formula	symmetry	system	method	remark	result	measured
Pb₄ZnSeTe₄	No. 139	-	SevenNet-l3i5 (machine-learned potential)	-	formation energy from the elements -0.36 eV/atom	-
parkerite-type Pd₃Bi₂Se₂	-	+1.5% uniaxial strain parallel to [001]	vdW-DF	-	volume per atom 24.3 Å^3/atom	-
rubidium erbium sulfide RbErS₂	No. 166	at 4 GPa	SOGGA	-	volume per atom 24.0 Å^3/atom	RbErS2 (R-3m) at ambient pressure: volume = 26.67 Å³/atom (293 K, diffraction)
platinum zinc germanide Pt₂ZnGe₂	No. 164	-	HSE06	-	near-Fermi-level density of states (DOS, window half-width ≈ 0.2 eV) 0.247 states/eV per atom; G_H 36.67 GPa; aggregate Young's modulus Y (VRH) 100.9 GPa; C11 158.7 GPa; C12 99.91 GPa; C13 129.8 GPa	-
hafnium gallium oxide Hf₄GaO₈	No. 216	-	HSE12	-	volume per atom 15.0 Å^3/atom	-
NaHSe	Ama2	-	r2SCAN+D3(BJ)	doubtful: it relaxed to a cell whose proportions differ from the given one's by over 8%	hole effective mass (harmonic mean over directions) 0.971 m0; median optical transition energy E_med 7.239 eV; structural energy difference relative to the P4/nmm form -16.50 meV per atom	-
Co-Cu-Pd compound Co₁₂Cu₃Pd	No. 187	-	MACE-MPA-0 (machine-learned potential)	-	formation energy from the elements 0.05 eV/atom	-
Sc-Cu-Au compound Sc₃CuAu	No. 10	-	LDA	-	near-Fermi-level density of states (DOS, window half-width ≈ 0.2 eV) 1.157 states/eV per atom	-
Ga₂B₂N₃Sb	No. 160	-	BLYP	-	near-Fermi-level density of states (DOS, window half-width ≈ 0.2 eV) 0.116 states/eV per atom	-
PtPdAgGa	P4mm	-	vdW-DF2	-	calculated VBM–CBM gap 0.00 eV	-
In₃AlSbP₂As	No. 46	+1% (001) biaxial strain	HSE06	-	volume per atom 27.3 Å^3/atom	-
barium magnesium copper phosphide BaMgCu₂P₂	No. 164	-	SevenNet-0 (machine-learned potential)	-	volume per atom 19.1 Å^3/atom	-
ScSbY2O6	R3	-	MACE-MPA-0 (machine-learned potential)	-	C11 142.9 GPa; C12 140.3 GPa; C13 53.87 GPa; C33 87.29 GPa; C44 11.92 GPa	-
IrCu5	R32	-2.25% biaxial strain in the (10-10) plane	PET-MAD-S 1.6 (machine-learned potential)	-	strain energy 10.60 meV per atom; average of the two in-plane principal stresses (tension taken as positive) -5.679 GPa	-
W2ZrS5Te	Cm	-	r2SCAN+rVV10	doubtful: it includes the strain energy of another functional's geometry	formation energy from the elements -0.98 eV/atom	-
lanthanum thallium sulfide LaTlS₂	No. 10	67% unlike-species pairs, P2/m ordering	HSE06	-	near-Fermi-level density of states (DOS, window half-width ≈ 0.4 eV) 0.217 states/eV per atom	-
Sc2O3	Pbca	-	HSE06	-	a-axis length 5.326 Å; length of lattice vector b 5.551 Å; lattice parameter c 15.46 Å; crystallographic density D_x 4.007 g/cc; ⟨d_NN⟩ 2.060 Å; distance from oxygen to the closest atom in its first coordination shell 2.048 Å	Sc2O3 (Ia-3): density = 3.864 g/cm³ (powder, given as specific gravity)
cesium potassium phosphide CsK₅P₂	No. 156	-	GGA-PBEsol	-	C33 30.27 GPa; C44 5.10 GPa; Poisson's ratio from the Hill-averaged bulk and shear moduli 0.328; polycrystalline P-wave velocity 3.153 km/s; isotropic aggregate V_S 1.597 km/s; θ_D from the mean sound velocity 161.6 K	-
UPt2In	I4/mmm	+1% biaxial strain in the (001) plane	rev-vdW-DF2	-	net magnetization 0.00 μ_B/atom	-
PbGeSeO6	P312	+0.75% uniaxial strain along [0001]	MACE-MPA-0 (machine-learned potential)	-	strain energy 0.248 meV per atom; σ_uniaxial (tensile > 0) 0.803 GPa	-
TiRh3	Pm-3m	+1.8% shear strain between [110] and [001]	GGA-PBEsol	-	near-Fermi-level density of states (DOS, window half-width ≈ 0.2 eV) 0.923 states/eV per atom; ⟨v_F⟩ 4.038 10⁵ m/s; strain energy 2.604 meV per atom; σ_shear 3.402 GPa	-
Cr2VNb2N5	P-1	C2/m order	MACE-MPA-0 (machine-learned potential)	-	volume per atom 9.6 Å^3/atom	-
Pb₄SSe₂Te	No. 74	62% unlike-species pairs, Imma ordering	PET-OMAD-S (machine-learned potential)	-	G_H 22.30 GPa; aggregate Young's modulus Y (VRH) 57.95 GPa; maximum zone-centre phonon frequency ω_max of the modelled cell 155.2 1/cm; total energy with respect to the P2/m-ordered phase 15.57 meV per atom; Poisson's ratio from the Hill-averaged bulk and shear moduli 0.299; polycrystalline P-wave velocity 3.092 km/s	-
Sr2Hf2ZrO8	C2/m	-	TASK	-	hole effective mass (harmonic mean over directions) 2.634 m0	-
ZrNbGaC	P-6m2	P-6m2 order with 0% unlike pairs	GGA-PBEsol	-	near-Fermi-level density of states (DOS, window half-width ≈ 0.4 eV) 0.398 states/eV per atom; E − E(P6̄m2 order, 33% unlike pairs) 23.54 meV per atom	-
CrMn2I6	C2/m	-	r2SCAN+rVV10	-	volume per atom 33.5 Å^3/atom	-
LiLa2RuO6	P21/c	+2% uniaxial strain along [100], other dimensions held	GGA-PBEsol	doubtful: the gap is so narrow that the bands may be inverted	hole effective mass (harmonic mean over directions) 2.206 m0	-
MgY2Ni4Ge3	P-4m2	-	r2SCAN+rVV10	-	near-Fermi-level density of states (DOS, window half-width ≈ 0.2 eV) 0.596 states/eV per atom	-
Ti₂MnPt₂CoAl₂	No. 5	-	PET-OMat-S (machine-learned potential)	not the ground state	isotropic aggregate V_S 2.759 km/s; θ_D from the mean sound velocity 382.0 K	-
hafnium palladium selenide HfPd₂Se₆	No. 12	+1% (010) biaxial strain	rVV10	-	near-Fermi-level density of states (DOS, window half-width ≈ 0.2 eV) 0.188 states/eV per atom; strain energy 0.920 meV per atom; average of the two in-plane principal stresses (tension taken as positive) 0.644 GPa	-
CTe₂	No. 136	at 1 GPa	rVV10	doubtful: the gap is so narrow that the bands may be crossed or inverted	calculated direct gap E_g,dir 1.093 eV	-
strontium magnesium silicide Sr₂Mg₅Si₃	No. 99	-	PET-MAD-S 1.6 (machine-learned potential)	-	formation energy from the elements -0.32 eV/atom	-